orthorhombic ordered Ga0.75Al0.25P0.5As0.5 (Pmm2) by LDA => calculated band-gap energy 1.11 eV
tetragonal TiAlCu2 (P4/nmm) by LDA => calculated band-gap energy 0.00 eV
HfZrTi2N4 (Pmm2) by HSE06 => calculated band-gap energy 0.00 eV
tetragonal CeFeGe3 (I4mm), at a pressure of 7.5 GPa by HSE06 => calculated band-gap energy 0.00 eV; vs experiment: CeFeGe3 (I4mm) at ambient pressure: band gap = 0 eV (a metal, no gap)
rhombohedral Ti2CoAl3 (R-3m) by PBEsol+DMFT => calculated band-gap energy 0.00 eV
tetragonal TaHfMoRh (P4mm), with the lattice vectors of TaNbMoRh by HSEsol => calculated band-gap energy 0.00 eV
orthorhombic ScTiIn (Cmcm) by HSE06 => calculated band-gap energy 0.00 eV
Ag2CuVTe4 (P-42m) by WC => calculated band-gap energy 0.36 eV
TiWPtAl5 (Pmm2) by HISS => calculated band-gap energy 0.00 eV
tetragonal ordered In0.4Ga0.2Al0.4P (I-4m2), under +1.5% shear between [110] and [001] by RS-DDH => calculated band-gap energy 2.18 eV
cubic TiIrGe (F-43m) by HISS+SOC => calculated band-gap energy 0.00 eV; vs experiment: TiIrGe (Pnma): band gap = 0 eV (a metal, no gap)
rhombohedral Ga2Te3 (R-3m) by r²SCAN => calculated band-gap energy 0.00 eV; vs experiment: Ga2Te3 (F-43m): band gap = 1.3 eV